First-principles data

- orthorhombic Cr3C2 (chrome carbide) (Pnma), external pressure of 4.5 GPa: HSE06 hybrid DFT mean atomic volume 8.3 Å3/atom; vs experiment: Cr3C2 (Pnma) at ambient pressure: volume = 8.98 Å³/atom (diffraction)
- CeMnFeGe2 (I-4m2): r2SCAN meta-GGA (remark: doubtful) mean atomic volume 17.9 Å3/atom
- Cr13Sn3 (Pm-3m): DFT (PBEsol) (remark: doubtful) mean atomic volume 13.2 Å3/atom
- Mg2Si (Pnma): r2SCAN meta-GGA mean atomic volume 19.5 Å3/atom; vs experiment: Mg2Si (Fm-3m): volume = 21.34 Å³/atom (diffraction)
- tetragonal Mn3 N1 Pt1 (P-4m2): MACE-MPA-0 (machine-learned potential) (remark: doubtful) mean atomic volume 11.9 Å3/atom; vs experiment: Mn3 N1 Pt1 (Pm-3m): volume = 12.53 Å³/atom (diffraction)
- tetragonal In1 Mn2 N1 Ru1 (P4/mmm): DFT (PBEsol) mean atomic volume 12.0 Å3/atom
- CdCN2 (I-42d): DFT-LDA mean atomic volume 15.9 Å3/atom; vs experiment: CdCN2 (R-3m): volume = 13.10 Å³/atom (diffraction)
- Mg3GaN3 (P63/mmc): OFR2 mean atomic volume 13.7 Å3/atom